PBE+D3 gives AgLiCl2 [No. 166] (+1% uniaxial strain along [0001]) (remark: without LO-TO splitting) a highest phonon wavenumber at q = 0 (without LO–TO splitting) of 317 cm-1.
SevenNet-0 (machine-learned potential) predicts that antifluorite Rb2Te [No. 225] (remark: without LO-TO splitting) has a highest phonon wavenumber at q = 0 (without LO–TO splitting) of 59 cm-1.
Experimentally, SiO2 (rutile (stishovite), P42/mnm) has a highest zone-centre phonon of 967 cm⁻¹ (Raman scattering). PET-OMAD-S+D3(BJ) (machine-learned potential) predicts that SiO2 [Fd-3m] (remark: without LO-TO splitting) has a highest phonon wavenumber at q = 0 (without LO–TO splitting) of 1187 cm-1.
PBEsol predicts that Hg2ZnSe3 [No. 119] (remark: without LO-TO splitting) has a highest phonon wavenumber at q = 0 (without LO–TO splitting) of 199 cm-1.
PBE predicts that ordered In1.5Al0.5O3 [No. 146] (remark: without LO-TO splitting) has a highest phonon wavenumber at q = 0 (without LO–TO splitting) of 607 cm-1.
SevenNet-0 (machine-learned potential) predicts that antiperovskite Li3OF [No. 221] (remark: without LO-TO splitting) has a highest phonon wavenumber at q = 0 (without LO–TO splitting) of 753 cm-1.
EAM (force field) gives NiCu4Al2 [No. 160] (remark: doubtful: it relaxed to a cell whose proportions differ from the given one's by over 8%; without LO-TO splitting) a highest phonon wavenumber at q = 0 (without LO–TO splitting) of 278 cm-1.
GFN1-xTB (tight binding) predicts that PbSi7C8 [No. 156] (at 5 GPa) (remark: without LO-TO splitting) has a highest phonon wavenumber at q = 0 (without LO–TO splitting) of 909 cm-1.
SevenNet-0 (machine-learned potential) gives Fe2Co2PtNi [P4mm] (remark: without LO-TO splitting) a highest phonon wavenumber at q = 0 (without LO–TO splitting) of 278 cm-1.
PBEsol predicts that ordered Na0.5Rb0.5Au [No. 225] (remark: without LO-TO splitting) has a highest phonon wavenumber at q = 0 (without LO–TO splitting) of 148 cm-1.
PW91 gives AuPd3 [Pm-3m] (on the lattice of AuCu3) (remark: without LO-TO splitting) a highest phonon wavenumber at q = 0 (without LO–TO splitting) of 292 cm-1.
PBE gives AlP [R-3m] (on the lattice of GaP) (remark: without LO-TO splitting) a highest phonon wavenumber at q = 0 (without LO–TO splitting) of 466 cm-1.
r2SCAN gives AgAu3 [No. 221] (on the lattice of CuAu3) (remark: without LO-TO splitting) a highest phonon wavenumber at q = 0 (without LO–TO splitting) of 185 cm-1.
Experimentally, InN (F-43m) has a highest zone-centre phonon of 457 cm⁻¹ (film, Raman scattering). PBEsol predicts that rock-salt InN [Fm-3m] (+0.8% uniaxial strain along [001]) (remark: without LO-TO splitting) has a highest phonon wavenumber at q = 0 (without LO–TO splitting) of 278 cm-1.
PW91 gives NaSn2 [No. 139] (remark: without LO-TO splitting) a highest phonon wavenumber at q = 0 (without LO–TO splitting) of 170 cm-1.
PBEsol gives AlNbO4 [No. 60] (remark: without LO-TO splitting) a highest phonon wavenumber at q = 0 (without LO–TO splitting) of 839 cm-1.